neodymium nickel phosphide NdNi2P2 [I4/mmm, #139]
functional: DFT-PBEsol
length of lattice vector a: 3.865 Å
unit cell dimension c: 9.466 Å
density ρ: 7.600 g cm⁻³
avg. NN distance r_NN: 2.408 Å
closest atom–atom distance: 2.265 Å
measured: a = 3.942, c = 9.461 Å

As1 Mg1 P1 Sn1 [Cc, #9]
functional: DFT-PBEsol
remark: doubtful
average ε_∞: 10.73
polarization-averaged long-wavelength refractive index: 3.276

intermetallic NbPd [P4/mmm, #123]
functional: DFT-PBEsol
remark: without LO-TO splitting
highest Γ-point phonon frequency: 206 cm^-1

magnesium silicide Mg2Si [Pnma, #62], Ga_Si center, 1 in every 16 substituted
functional: AM05
electronic density of states near the Fermi level (within about 0.4 eV): 0.262 states/eV per atom

K1 Rb1 S4 Sb2 [C2, #5], (100)-oriented surface, film thickness 19.0 Å
functional: r²SCAN+D3(BJ)
calculated direct band gap: 1.966 eV

intermetallic CoPdPt7 [Fmm2, #42]
functional: DFT-PBEsol
average distance from Pd to its 12 nearest neighbors: 2.735 Å

scandium zirconium cobalt silicide ScZrCoSi2 [C2/m, #12]
functional: DFT-PBEsol
electronic density of states near the Fermi level (within about 0.4 eV): 0.599 states/eV per atom

NaPt3O4 [Pm-3n], N substituting for O, 1 in 16
functional: r²SCAN+D3(BJ)-ATM
ΔE_sub: 2.49 eV

Ba2Sn3O8 [C2/m], (110) surface, 17.1 Å film
functional: HSE12
calculated direct band gap: 4.155 eV

intermetallic V3Fe2 [P4/mmm, #123], (110)-oriented surface, film thickness 8.1 Å
functional: DFT-r2SCAN
remark: doubtful
net magnetic moment μ: 0.20 μ_B/atom

zirconium zinc oxide Zr3ZnO [Cmcm, #63], (110)-oriented surface, film thickness 12.9 Å
functional: SevenNet-0 (machine-learned potential)
surface energy γ: 1.02 J/m^2

Sb1 Sn1 Te3 [P21/m, #11], sheet, 1 monolayer
functional: r²SCAN+rVV10
electronic density of states near the Fermi level (within about 0.2 eV): 0.435 states/eV per atom

Ca2H3Br [P-3m1], neutral Ca interstitial, 54-atom cell
functional: MS2
total spin magnetic moment of the cell: 2 μB
maximum site-projected spin moment: 0.541 μB

scandium magnesium sulfide Sc2MgS4 [Fd-3m, #227]
functional: DFT-HSE06
calculated E_g: 2.62 eV
measured: band gap = 3.0 eV (powder, 300 K, optical)

intermetallic FeCo3 [R-3m, #166]
functional: DFT-PBEsol
remark: doubtful
electron spin polarization in an energy window around E_F: -48.63 %

cubic TiAl3, (111)-oriented surface, film thickness 11.4 Å
functional: DFT (LDA)
work function Φ: 4.62 eV

holmium chromium germanide HoCr6Ge6 [P6/mmm, #191]
functional: DFT-PBEsol
length of lattice vector a: 5.031 Å
unit cell dimension c: 8.221 Å
measured: a = 5.149, c = 8.262 Å (diffraction)

intermetallic ScV2 [I4/mmm, #139], (100)-oriented surface, film thickness 7.9 Å
functional: DFT-r2SCAN
electronic density of states near the Fermi level (within about 0.2 eV): 1.185 states/eV per atom

intermetallic Ti3Pd4Al [Pmma, #51], Ti_Al^{×} center, supercell of 32 atoms
functional: DFT-r2SCAN
electronic density of states near the Fermi level (within about 0.4 eV): 0.790 states/eV per atom
electron spin polarization in an energy window around E_F: 22.75 %
total spin magnetic moment of the cell: 11.22 μB
maximum site-projected spin moment: 1.005 μB

Mg2Ir3Sb [P-3m1]
functional: SevenNet-0 (machine-learned potential)
remark: without LO-TO splitting
highest Γ-point phonon frequency: 319 cm^-1

Cd3 Hg1 S2 Te2 [P3m1, #156], (11-20)-oriented surface, film thickness 10.9 Å
functional: r²SCAN+D3(BJ)
calculated direct band gap: 1.351 eV

TaMnB4 [P6/mmm], neutral B vacancy, 48-atom cell, from the pure elements
functional: r²SCAN+rVV10
remark: doubtful
formation energy E_f: 0.56 eV

intermetallic FeCo4Ga5 [P4/mmm, #123]
functional: PET-OMat-S (machine-learned potential)
remark: without LO-TO splitting
highest Γ-point phonon frequency: 259 cm^-1

cobalt indium oxide Co3In2O8 [C2/m, #12], V_Co^{×} center (site 2 of 2), 26-atom supercell, elemental reference states
functional: DFT-r2SCAN
formation energy E_f: 5.80 eV

magnesium indium telluride MgIn2Te4 [Ama2, #40]
functional: DFT-PBEsol
harmonic mean of the directional hole effective masses: 0.246 mₑ

S4 Se4 Sn3 Ta1 [P2/m, #10], Te_S center (next to 2 Sn and 1 Ta), 1 in every 8 substituted
functional: HSE06+D3(BJ)
electronic density of states near the Fermi level (within about 0.4 eV): 0.160 states/eV per atom

hafnium palladium germanide HfPdGe [P63mc, #186], In_Ge center, 1 in every 12 substituted
functional: PBEsol+DMFT
largest screened d-shell local moment in the paramagnetic phase: 0.022 μB
largest instantaneous d-electron local moment: 0.815 μB

intermetallic Ti3Al [P63/mmc, #194], Fe_Ti center, 1 in every 18 substituted
functional: DFT-PBEsol
ΔE_sub: 0.62 eV

intermetallic Y4Pt4GaSn [P4/m, #83]
functional: PET-OMAD-S (machine-learned potential)
polycrystalline shear modulus in the Voigt-Reuss-Hill approximation: 32.84 GPa
VRH Young's modulus: 89.14 GPa
highest zone-center phonon frequency of the computed cell: 200.2 cm^-1
Hill-averaged Poisson ratio: 0.357
longitudinal wave velocity of the polycrystalline aggregate: 3.750 km s⁻¹
isotropic aggregate V_S: 1.768 km s⁻¹

intermetallic Mo6PtGa [Pm-3, #200]
functional: revTPSS
remark: doubtful: the average over energy may be far from the value at the Fermi level itself, and can even change the other way
electronic density of states near the Fermi level (within about 0.4 eV): 0.683 states/eV per atom

Al1 N1 O1 Zn1 [Pca21, #29], (100)-oriented surface, film thickness 11.0 Å
functional: HSEsol
electron affinity χ: 3.29 eV

aluminum nitride AlN [F-43m, #216], Co_Al center, 1 in every 27 substituted
functional: DFT-HSE06
remark: doubtful: differences from other cells or methods may come from unequal k-meshes, smearings or other settings
calculated maximum bandgap in the neighbourhood of the Fermi energy: 2.141 eV
calculated E_LUMO − E_HOMO: 2.141 eV
measured: undoped AlN (zincblende, F-43m): band gap = 5.4 eV (0 K)